DFT results

We ran PET-MAD-S 1.6 (machine-learned potential) on Cu3PAs (Cmme, #67) (remark: without LO-TO splitting) and found that its highest optical phonon frequency at Γ is 369 cm⁻¹.
When fluorite-type LuH2 (Fm-3m) (+1.5% biaxial strain in the (110) plane, other dimensions held) is calculated with GGA-PBEsol (remark: without LO-TO splitting), the highest optical phonon frequency at Γ is 1171 cm⁻¹. Measurements on unstrained LuH2 (Fm-3m) find a highest zone-centre phonon of 1200 cm⁻¹ (powder, Raman spectroscopy).
We ran MACE-MPA-0 (machine-learned potential) on TiCo2Ga (P4/mmm, #123) (remark: without LO-TO splitting) and found that its highest optical phonon frequency at Γ is 255 cm⁻¹.
When InAlSb2 (P3m1, #156) (+0.75% uniaxial strain along [11-20]) is calculated with GGA-PBEsol (remark: without LO-TO splitting), the highest optical phonon frequency at Γ is 304 cm⁻¹.